Calculated properties

rhombohedral GeBi2Se4 (R3m, #160), point defect Sb_Ge, 1 in 4 / rev-vdW-DF2 / energy of substitution 0.15 eV
MgTe (P6422) / r2SCAN / atomic volume 30.0 A^3/atom [observed: MgTe (P63mc): volume = 33.00 Å³/atom (diffraction)]
trigonal Ga2PSb (P3m1, #156) / PBE (remark: doubtful: it includes the strain energy of another functional's geometry) / E_f -0.18 eV per atom
orthorhombic Cu2NiSn (Pmn2_1, #31), (100) face, 4.3 Å film / PBE / mean density of states in a window of roughly ±0.2 eV centred on E_F 0.592 states/eV per atom
trigonal PtCuAl3 (P3m1, #156), (11-20) face, 8.5 Å film / LDA (remark: doubtful: it includes the strain energy of another functional's geometry) / specific surface energy 1.59 J/m²
triclinic SnTiSiO6 (P1, #1) / MACE-MPA-0 (machine-learned potential) / E_f -2.53 eV per atom
orthorhombic AlNbO4 (Cmmm, #65), (010) face, 6.6 Å film / PBE / average nearest-neighbor distance 1.893 Å / separation of the film's two opposite outermost atomic planes 6.071 Å / shortest interatomic distance d_min 1.827 Å
rock-salt MgS (Fm-3m, #225), (110) face, 20.1 Å film / r2SCAN (remark: doubtful: it includes the strain energy of another functional's geometry) / specific surface energy 1.04 J/m²
NiSi2 (Fm-3m), (111) surface, 6.3 Å film / PBE / specific surface energy 1.04 J/m²
triclinic Hf2SiGeO8 (P-1, #2) / MACE-MPA-0+D3(BJ) (machine-learned potential) / E_f -2.99 eV per atom
Zr3TiTe8 (P2/m) / r²SCAN+rVV10 (remark: doubtful: the average over energy may be far from the value at the Fermi level itself, and can even change the other way) / mean density of states in a window of roughly ±0.4 eV centred on E_F 0.304 states/eV per atom
Fe, (110) film, about 10 Å thick / WC / net magnetic moment μ 2.35 μ_B/atom
4H-ZnS (P6_3mc, #186), (11-20) face, 9.5 Å film / PBEsol / specific surface energy 0.51 J/m²
trigonal Ga2TeSe (P3m1, #156), 2D sheet, 3 layers / LDA (remark: doubtful) / ionization energy 4.67 eV
TiSi, slab model of the (100) surface, about 11 Å thick, with Zr for the outermost Ti / PBE (remark: doubtful) / mean density of states in a window of roughly ±0.2 eV centred on E_F 0.593 states/eV per atom
monoclinic SrCuOS (Pm, #6), point defect As_S (next to 1 Cu), 1 in 8 / r2SCAN / mean density of states in a window of roughly ±0.4 eV centred on E_F 0.225 states/eV per atom